First-principles data

| Compound | Symmetry | System | Method | Remark | Result | experimental value |
|---|---|---|---|---|---|---|
| θ-aluminium oxide | - | (001) face, 16.5 Å film | rigid-ion Morse (force field) | - | surface formation energy 2.47 J/m² | Al2O3 (phase not stated): mean surface energy = 0.905 J/m² (polycrystal) |
| orthorhombic ordered AlP0.4As0.6 | Imm2 | (100) face, 4.0 Å film | HSE06@PBE | - | VBM depth below vacuum 6.24 eV | - |
| B2 FeCo | - | (110) face, 8.0 Å film | DFT-PBE | - | average DOS within approximately ±0.2 eV of the Fermi level 0.662 states/eV per atom; spin polarisation of the electronic states near the Fermi level -61.99 %; largest local magnetic moment (spin contribution) 2.881 μ_B | - |
| rhombohedral BiSnSbTe4 | R3m | - | r²SCAN+rVV10 | doubtful: it includes the strain energy of another functional's geometry | E_f -0.22 eV/atom | - |
| rhombohedral BiSbTe3 | R3m | - | PET-OMAD-S+D3(BJ) (machine-learned potential) | - | E_f -0.17 eV/atom | - |
| ilmenite-type zinc tin trioxide | R-3 | - | DFT-PBE | - | cell length a 5.367 Å; c-axis length 14.27 Å; crystallographic density D_x 6.495 g/cc; mean nearest-neighbour distance 2.054 Å; closest atom–atom distance 2.051 Å | a = 5.284, c = 14.091 Å (powder, X-ray diffraction) |
| tetragonal sodium tetrafluoroaurate(III) | I4/mcm | neutral V_Au, 24-atom cell | DFT-PBE | doubtful: the result may have an error that comes from the set-up or the analysis | calculated maximum bandgap in the neighbourhood of the Fermi energy 1.151 eV | - |
| Ti2GeSi3 | C2 | (100) surface, 4.2 Å film | DFT-PBEsol | - | work function φ 4.30 eV | - |